Simulation summary

r²SCAN gives B2FeO6Pb2 [P21/c] a net magnetic moment μ of 0.36 μB per atom.

AM05 predicts that the Sr-Co-Cd compound Sr2Co5Cd5 [P-6m2] has a net magnetic moment μ of 0.55 μB per atom.

r²SCAN gives zinc manganese fluoride (ZnMnF5) [C2/c] a net magnetic moment μ of 0.00 μB per atom.

r²SCAN predicts that cobalt metal [I-43m] has a net magnetic moment μ of 1.82 μB per atom. Measurements on Co (hcp, P63/mmc) find a saturation moment per atom of 1.7 μB.

GGA-PBE gives calcium copper sulfide (Ca2CuS3) [P-6] a net magnetic moment μ of 0.16 μB per atom.

GGA-PBEsol gives Co3Cu3Sn2 [Amm2] (-4.5% biaxial strain in the (001) plane) a net magnetic moment μ of 0.30 μB per atom.

WC gives strontium manganese sulfide (Sr2MnS4) [I4/mmm] (under biaxial strain of +2.4% in the (001) plane) a net magnetic moment μ of 0.48 μB per atom.

GGA-PBE predicts that spinel cobalt(II) orthosilicate (antiferromagnetic order between adjacent (001) planes) has a net magnetic moment μ of 0.00 μB per atom.

PBE+D3(BJ) gives vanadium platinum telluride (VPtTe4) [P2/m] (under biaxial strain of +1% in the (001) plane) a net magnetic moment μ of 0.27 μB per atom.

GGA-PBE gives stannite copper manganese tin sulfide [I-42m] a net magnetic moment μ of 0.61 μB per atom. Experimentally, it has a saturation moment per atom of 0.5875 μB (in a saturating field, 1.4 K, vibrating-sample magnetometry).

r²SCAN+D3(BJ) gives FNV [Cmmm] (remark: not the ground state) a net magnetic moment μ of 0.33 μB per atom.

GGA-PBEsol gives the Mn-Pt-Ga-Bi compound Mn2Pt2GaBi [R3m] (antiferromagnetic order between adjacent (0001) planes) a net magnetic moment μ of 0.04 μB per atom.

GGA-PBE gives potassium nickel gold silicide (K4Ni6AuSi2) [R-3m] a net magnetic moment μ of 0.00 μB per atom.

GGA-PBEsol predicts that barium iron sulfide (BaFe2S4) [P6322] ([11-20] axis strained uniaxially by -1%) has a net magnetic moment μ of 0.00 μB per atom.

PBE+U gives InNi2O6Sb [R3] (under biaxial strain of -2% in the (0001) plane) a net magnetic moment μ of 0.00 μB per atom.

PBE+U gives potassium nickel niobium oxide (K3Ni2Nb3O12) [P31m] a net magnetic moment μ of 0.30 μB per atom.

optB88-vdW predicts that manganese iridium cobalt germanide (Mn2IrCoGe2) [P-6m2] has a net magnetic moment μ of 0.99 μB per atom.

r²SCAN gives the Fe-Co-Ni compound Fe3Co2Ni [Cmmm] a net magnetic moment μ of 2.24 μB per atom.

r²SCAN gives TiNiAl2 [Fm-3m] (at 4.5 GPa) (remark: doubtful) a net magnetic moment μ of 0.47 μB per atom.

GGA-PBEsol predicts that cubic SrVO3 [Pm-3m] (spins alternating (110) planes) (remark: doubtful) has a net magnetic moment μ of 0.00 μB per atom.

GGA-PBE gives the Fe-Pt-Mn compound FePt2Mn [Pmmm] (remark: not the ground state) a net magnetic moment μ of 1.79 μB per atom.

r²SCAN+rVV10 gives awaruite (FeNi3) a net magnetic moment μ of 1.30 μB per atom. In the lab, FeNi3 (Pm-3m) shows a saturation moment per atom of 1.2 μB (Cu3Au type, 0 K, ordered state).

GGA-PBE predicts that the Fe-Co-Pd-Ni compound Fe7Co3Pd3Ni [P4mm] (under biaxial strain of +3.6% in the (001) plane) has a net magnetic moment μ of 1.93 μB per atom.

GGA-PBEsol gives the Nb-Co-Al compound Nb3Co8Al [R3m] a net magnetic moment μ of 0.13 μB per atom.

GGA-PBE gives niobium vanadium oxide (NbVO4) [I41md] a net magnetic moment μ of 0.33 μB per atom.

r²SCAN gives CoNiGe [P3m1] a net magnetic moment μ of 0.34 μB per atom.

GGA-PBE predicts that niobium manganese boride (Nb2MnB2) [P4/mbm] (FM ordering) has a net magnetic moment μ of 0.07 μB per atom.

PBE+U gives CrNi2O8P2 [P21/c] a net magnetic moment μ of 0.00 μB per atom.

GGA-PBE gives the Fe-Co-Pd compound Fe5Co4Pd [P4/mmm] (under biaxial strain of -1% in the (001) plane) a net magnetic moment μ of 2.11 μB per atom.

LDA predicts that L10 FeNi [P4/mmm] (-2% uniaxial strain along [110]) has a net magnetic moment μ of 1.46 μB per atom. In experiments on unstrained FeNi (alloy, Fm-3m), the saturation moment per atom is 1.64 μB (magnetic induction).

GGA-PBEsol gives the Ti-Nb-Co compound TiNbCo4 [F-43m] (remark: doubtful) a net magnetic moment μ of 0.07 μB per atom.

LDA gives Ni3Au [Pm-3m] a net magnetic moment μ of 0.38 μB per atom. As measured, Ni0.75Au0.25 (alloy, Fm-3m) has a saturation moment per atom of 0.32 μB (quenched solid solution, from saturation magnetisation extrapolated to 0 K).